Simulation summary

rVV10 gives P substituting for Se (site 1 of 6) in PdTaNbSe6 (Cm) (1 in 30) a density of states within about 0.4 eV of the Fermi energy of 0.255 states/eV per atom.
LDA gives a Vac_Si (q = 0) center in MoSiC2 (No. 115) (32-atom host supercell, chemical potentials taken from the elemental phases) (remark: doubtful: it includes the strain energy of another functional's geometry) a formation energy of 2.48 eV.
PBE gives an Al_Mn center in MnSiO4 (No. 65) (1/6 substitution) a ΔE_sub of -2.25 eV.
PBE gives a Vac_Nb (q = 0) center in columbium (No. 229) (cell size N_atoms = 32) (remark: doubtful) a density of states within about 0.4 eV of the Fermi energy of 1.278 states/eV per atom.
r²SCAN0 gives Ga2AlSc3N6 (No. 12) (remark: doubtful: it includes the strain energy of another functional's geometry) an energy relative to the composition-weighted average of ScGaN2 and ScAlN2 in their R-3m forms of 3.585 meV/atom.
optB88-vdW gives the (11-20) surface of CdPbSeTe (P3m1) (11.6 Å film) a calculated bandgap energy of 1.16 eV.
PBE gives AlScInYN4 (No. 10) an average nearest-neighbor distance around Y (CN = 6) of 2.392 Å and an average nearest-neighbor distance around In (CN = 6) of 2.333 Å.
r2SCAN predicts that Fe4Pt4NiPd3 (P1) (remark: doubtful: it includes the strain energy of another functional's geometry) has an energy relative to the composition-weighted average of FePtNi and FePtPd in their Cm forms of 24.13 meV/atom.
r2SCAN gives a Nb_Hf center in C15 Zn2Hf (1/8 substitution) (remark: doubtful: it includes the strain energy of another functional's geometry) a ΔE_sub of 0.17 eV.
r2SCAN predicts that the (0001) surface of hexagonal Na3Sb (P63/mmc) (9.5 Å film) has a calculated direct band gap of 1.070 eV. In the lab, bulk Na3Sb (α, P63/mmc) shows a band gap of 1.1 eV.
LDA predicts that the (11-20) surface plane of Ga5P3As2 (No. 160) (film 7.9 angstroms in thickness) has an ionization energy of 5.30 eV.
PBE gives the (010) surface plane of W2TaTi (No. 35) (film 6.9 angstroms in thickness) a density of states within about 0.2 eV of the Fermi energy of 1.326 states/eV per atom.
PBEsol predicts that NaCl-type sodium bromide has an average high-frequency dielectric constant of 2.937, a directionally averaged long-wavelength refractive index of 1.714 and a refractive index difference ne − no of 0.000. Measurements on NaBr (Fm-3m) find an electronic permittivity of 2.6 and a refractive index of 1.616 (at 2000 nm).
LDA predicts that the (110) surface of NbCoPb (F-43m) (10.6 Å film) has a conduction band minimum below the vacuum level of 4.52 eV.
PET-OMat-S (machine-learned potential) gives a Ti_Hf (q = 0) center (site 2 of 2) in TiZrHf2O8 (No. 3) (36-atom host supercell, chemical potentials taken from the elemental phases) a formation energy of 1.74 eV.
RPBE gives Ti2N (I41/amd) a density of states within about 0.2 eV of the Fermi energy of 0.410 states/eV per atom.
revPBE predicts that Fe6AsP2 (P-6) has a density of states within about 0.4 eV of the Fermi energy of 0.944 states/eV per atom, a spin polarisation of the electronic states near the Fermi level of -65.92 % and a largest local magnetic moment (spin contribution) of 2.182 μ_B.
PBE+D3(BJ) predicts that a Br_Se center (site 3 of 3) in GaIn3TeSe3 (No. 156) (1/12 substitution) has a ΔE_sub of 0.45 eV.
PBE gives the (001) surface of MgF2 (Pa-3) (7.5 Å film) an ionization energy of 8.14 eV.
PBE predicts that a Ga_Sn center in SnPbSe2 (No. 166) (1/7 substitution) has a unit-cell edge length a of 4.326 Å, a cell length c of 21.26 Å, an average distance from the dopant site to its 6 nearest neighbors of 3.049 Å and a lattice volume change on a per-atom basis of -0.633 %.
PBEsol gives the (110) surface plane of Ga2TaScAs2 (No. 22) (film 4.4 angstroms in thickness) a density of states within about 0.2 eV of the Fermi energy of 0.433 states/eV per atom.
PET-MAD-S 1.6 (machine-learned potential) gives the (100) surface plane of Ga2InSb3 (No. 119) (film 4.4 angstroms in thickness) a surface energy of 0.44 J m⁻².
PBE+D3(BJ) gives BiSbS3 (No. 8) a unit-cell edge length a of 14.30 Å, a unit-cell parameter b of 3.843 Å and a cell length c of 8.810 Å.
PBEsol gives the (110) surface plane of PtRuNb2 (No. 123) (film 6.0 angstroms in thickness) a WF of 4.67 eV.
PBEsol predicts that the (010) surface plane of Sn2CuAu (No. 44) (film 10.5 angstroms in thickness) has a WF of 4.56 eV.
PBEsol gives ZnCdMgO3 (No. 156) a unit-cell edge length a of 3.098 Å and a cell length c of 7.701 Å.
PBE predicts that the (11-20) surface plane of NaNCO (No. 160) (film 3.5 angstroms in thickness) has a conduction band minimum below the vacuum level of 1.64 eV.
PBE+D3(BJ) gives Hg substituting for Ga (site 1 of 4) in Ga4Se3S (P3m1) (1 in 16) (remark: doubtful) a ΔE_sub of 1.36 eV.
PBE+D3(BJ) gives an atomically thin sheet of copper indium ditelluride (No. 115) (3L) a conduction band minimum below the vacuum level of 4.07 eV.
PBEsol gives a (001)-oriented film of cobaltous oxide (thickness ≈ 12 Å, Mg substituted for the outermost Co) a WF of 2.92 eV.
r2SCAN gives a neutral Te vacancy in PbSnSe2Te (R3m) (35-atom cell, from the pure elements) (remark: doubtful: it includes the strain energy of another functional's geometry) a formation energy of 0.80 eV.
PBE gives Ga2SbP (No. 115) an energy relative to the composition-weighted average of GaP and GaSb in their F-43m forms of 74.67 meV/atom.